First-principles data

Crystal  Space group  Case  Theory  Remark  Result  lab value
GeHf3O8  No. 115  -  DFT-PBE  -  calculated band gap 1.17 eV  -
Cd2ZnSe3  P3m1  -  HSE06@PBE  -  calculated smallest direct gap 1.338 eV  Cd2ZnSe3 (alloy, P63mc): band gap = 1.99 eV (295 K, photoluminescence)
ordered Sc0.75Al0.25N  No. 65  under biaxial strain of +1.6% in the (001) plane, other dimensions fixed  HSEsol  -  calculated band gap 1.31 eV  -
Ta6CN2  C2/m  -2.4% biaxial strain in the (001) plane  DFT-PBEsol  -  volume 13.0 Å³/atom  -
GaGeSc3  No. 221  -  DFT-PBE  -  bulk modulus 58 GPa  -
HfMgO6SnZn  No. 146  -1.2% uniaxial strain parallel to [0001]  DFT-r2SCAN  -  calculated smallest direct gap 3.954 eV  -
BaGe3O9Sr2  No. 123  (110)-plane biaxial strain: +4.5%  DFT-PBEsol  -  calculated band gap 0.00 eV  -
AgCoCu2  No. 191  -  DFT-r2SCAN  -  volume 15.9 Å³/atom  -
In2O3  C2/m  -  HSE06@PBE  -  calculated band gap 2.44 eV  In2O3 (cubic, Ia-3): band gap = 2.8 eV
half-Heusler BiNiY  -  -  DFT (LDA)  -  volume 21.2 Å³/atom  -
BiS3Sb  -  2D slab  DFT-PBEsol  -  mean distance to the nearest neighbour 2.659 Å; height between the outermost atoms 6.538 Å; lattice constant a 3.924 Å; lattice constant b 6.866 Å; mean distance from the S site to its first shell of neighbours 2.806 Å  -
PdTiZn2  No. 123  (100)-plane biaxial strain: +0.8%  DFT-PBE  -  calculated band gap 0.00 eV  -
AlB2N2P  No. 156  -  DFT-PBEsol  doubtful  static permittivity 10.6  -
Al3As2P  No. 156  -  AM05  -  mean electron mass 0.32 m_e  -
LaAlTa2O8  C2  +2% biaxial strain in the (100) plane  MACE-MPA-0 (machine-learned potential)  -  energy relative to the unstrained cell 7.098 meV/atom; mean in-plane stress, positive in tension 4.118 GPa  -
LuHf2Zr  Pmm2  -  PBEsol+U  -  volume 22.9 Å³/atom  -
As4Cu6K3Na3  No. 8  (001)-plane biaxial strain: -1.5%  PET-OMat-S (machine-learned potential)  -  energy relative to the unstrained cell 0.818 meV/atom; mean in-plane stress, positive in tension -0.380 GPa  -
AgAl2Co  No. 123  (001)-plane biaxial strain: -3%  WC  -  net moment 0.10 μB/atom  -
rock-salt CsF  -  -  DFT-r2SCAN  -  volume 27.2 Å³/atom  volume = 27.11 Å³/atom (diffraction)
CdH4MgO4  -  2D slab, +2% equibiaxial in-plane strain  DFT-PBEsol  -  electron affinity 1.66 eV  -
O3SrTi  No. 160  -  PET-OMAD-S (machine-learned potential)  -  energy relative to the P4mm structure 0.02 meV/atom  -
EuSe4SiZn  No. 40  -  PET-OMat-S (machine-learned potential)  -  volume 26.5 Å³/atom  -
CdGdHgPt  No. 216  -  DFT-PBE  -  energy of formation -0.57 eV/atom  -
tetragonal YOCl  P4/nmm  +3.38% shear strain between [001] and [100]  DFT-PBE  -  mean distance to the nearest neighbour 2.509 Å; shortest distance from O to its first shell of neighbours 2.248 Å; longest distance from O to its first shell of neighbours 2.252 Å  -
TiRh2Al  P4/mmm  -  RPBE  -  lowest optical phonon at the zone centre (negative if imaginary) 102.9 cm⁻¹  -
OsSe2  Pa-3  -  PET-OMAD-S (machine-learned potential)  -  lowest optical phonon at the zone centre (negative if imaginary) 111.6 cm⁻¹  -
AgNa  No. 227  with the lattice vectors of NaIn  MS2  -  density of states within about 0.2 eV of the Fermi level 0.335 states/eV per atom; mean Fermi velocity 8.597 10⁵ m/s  -
NbSi2Ti  No. 65  -  vdW-DF-cx  doubtful  mean Fermi velocity 4.313 10⁵ m/s  -
rock-salt ClLi  No. 225  under biaxial strain of +3% in the (111) plane, other dimensions fixed  DFT-PBEsol  -  static permittivity 15.1  unstrained ClLi (Fm-3m): static permittivity = 11.95 (tabulated)
CdO4SiZn  No. 26  -  DFT-PBEsol  -  mean electron mass 0.23 m_e  -
Hf2Si8TaZr  No. 21  -  PET-OMat-S (machine-learned potential)  -  bulk modulus 140 GPa  -
KCrO2  C2/m  -  RPBE  doubtful  hole mass (harmonic mean over directions) 2.964 m_e  -